Calculated properties

When Co5Ru [C2/m, monoclinic] is calculated with DFT-PBEsol, the minimum interatomic distance is 2.415 angstrom.
We ran DFT-r2SCAN on Cu3SSe3Ta [R3m, rhombohedral] and found that its low-frequency dielectric constant is 6.7.
We ran DFT-PBE on a neutral vacant Pd site (VPd) in PdPtSi [P31m, trigonal] (27 atoms/cell) and found that its average DOS within approximately ±0.4 eV of the Fermi level is 0.217 states/eV per atom.
When ordered Ga0.2Al0.8P [I-4, tetragonal] is calculated with DFT-PBE (remark: doubtful: it includes the strain energy of another functional's geometry), the heat of formation is -0.59 eV atom⁻¹.
When a neutral vacant N site (VN) in willemite-II silicon nitride (28-atom simulation cell, N-rich chemical potentials) is calculated with DFT-PBEsol (remark: doubtful: it includes the strain energy of another functional's geometry), the formation enthalpy is 5.43 eV.
When InAlN2 [Pmn21] is calculated with SevenNet-0 (machine-learned potential), the heat of formation is -0.63 eV atom⁻¹.
We ran rSCAN on a (001)-oriented surface of Cr2O6V [P4_2/mnm, tetragonal] (d_slab = 12.8 Å) and found that its WF is 4.70 eV.
We ran SCAN on NbSi6Ta2 [C222, orthorhombic] and found that its average DOS within approximately ±0.4 eV of the Fermi level is 0.296 states/eV per atom.
We ran DFT-PBE on a (001)-oriented surface of monoclinic GaInO3 [C2/m, monoclinic] (d_slab = 17.7 Å) and found that its IP is 6.54 eV.
When In2N3Y [Immm, orthorhombic] is calculated with PBE0@PBE, the calculated direct band gap is 2.245 eV.
We ran DFT-r2SCAN on a (11-20)-oriented surface of BCSc [P6_3/mmc, hexagonal] (d_slab = 5.8 Å) and found that its mean NN distance is 1.890 angstrom, its film thickness (nucleus to nucleus) is 4.913 angstrom and its minimum interatomic distance is 1.576 angstrom.
When a P dopant on an O site (PO) (site 6 of 8) in silica [P1, triclinic] (1 out of 16) is calculated with DFT-PBEsol, the total spin magnetic moment of the cell is 1 μ_B and the largest single-site spin moment (m_max) is 0.367 μ_B.
When a Se dopant on a P site (SeP) (next to 3 Ag and 6 Ca) in Ag3BiCa3P2 [P3, trigonal] (1 out of 6) is calculated with DFT-PBE, the calculated electronic gap between occupied and empty levels is 0.000 eV.
We ran PBE+D3 on a (010)-oriented surface of ordered Cd0.25Hg0.25Zn0.5S [Cm, monoclinic] (d_slab = 3.9 Å) and found that its IP is 6.12 eV.
We ran PET-MAD-S 1.6 (machine-learned potential) on As2BeGe [P3m1, trigonal] and found that its lowest optical phonon frequency at Γ (imaginary shown as negative) is 71.51 cm-1.
When ordered Sr2Al0.5Ga0.5TaO6 [P4/m, tetragonal] is calculated with DFT-r2SCAN, the calculated energy gap is 3.44 eV.
We ran HSE06@PBE on ZnCdSnO4 [Pmc21] and found that its calculated energy gap is 2.39 eV.
When a (110)-oriented surface of AgAl2Pd [Fm-3m, cubic] (d_slab = 11.1 Å) is calculated with DFT-PBE, the average DOS within approximately ±0.2 eV of the Fermi level is 0.283 states/eV per atom.
When ordered Hf0.25Zr0.5Ti0.25Si [Pm, monoclinic] is calculated with r2SCAN+SOC, the average DOS within approximately ±0.4 eV of the Fermi level is 0.307 states/eV per atom.
We ran DFT-r2SCAN on ordered Ga0.875Al0.125As [Pm, monoclinic] and found that its a is 6.589 angstrom, its length of lattice vector b is 7.990 angstrom and its c-axis length is 6.920 angstrom.
When a Sn dopant on a Sb site (SnSb) (site 2 of 2) in a sheet of ordered Sb2S1.5Te1.5 (1 out of 8) is calculated with PET-OMat-S+D3(BJ) (machine-learned potential), the substitution energy E_sub is -0.36 eV.
We ran DFT-PBEsol on a (100)-oriented surface of MgO6Zn5 [C2, monoclinic] (d_slab = 14.5 Å) and found that its IP is 6.13 eV.
We ran DFT-PBEsol on a (010)-oriented surface of ordered W0.2Mo0.8 [Fmmm, orthorhombic] (d_slab = 4.4 Å) and found that its average DOS within approximately ±0.2 eV of the Fermi level is 1.008 states/eV per atom.
When SeO3 [Pnma] is calculated with MACE-MPA-0+D3(BJ) (machine-learned potential), the volume is 10.4 Å³ per atom. As measured, SeO3 (P-421c) has a volume of 15.32 Å³/atom (diffraction).